1. Mn2SeTe (space group P2/m), +3% uniaxial strain along [001]: HSE06 largest on-site spin moment 4.495 μ_B
2. GaCoLa2O6 (space group R-3): PBE+U largest on-site spin moment 0.000 μ_B
3. NiLiP2O7 (space group C2), +1.6% biaxial strain parallel to (100), zero out-of-plane strain: HSEsol largest on-site spin moment 0.993 μ_B
4. CrSO4F (space group C2/c): r2SCAN largest on-site spin moment 2.850 μ_B
5. nickel orthosilicate (Ni2SiO4) (space group Fd-3m), +1.2% equibiaxial strain in (111): PBEsol largest on-site spin moment 1.556 μ_B, strain-induced change in total energy 2.578 meV/atom, mean in-plane normal stress in the tension-positive convention 3.949 GPa; vs observed: unstrained Ni2SiO4 (Pnma): ordered moment 2.03 μB (for Ni, 2 K, neutron powder diffraction)
6. CoKO2 (space group Cmme), +1% equibiaxial strain in (110): PBEsol largest on-site spin moment 2.535 μ_B, strain-induced change in total energy 1.069 meV/atom, mean in-plane normal stress in the tension-positive convention 1.439 GPa
7. Mn3P2O10 (space group P2_1/c): r2SCAN largest on-site spin moment 3.830 μ_B
8. ReTiW2S8 (space group P3m1), +2% uniaxial deformation along [11-20]: PBE+D3(BJ) largest on-site spin moment 0.317 μ_B, strain-induced change in total energy 2.798 meV/atom, σ (uniaxial, tension positive) 2.818 GPa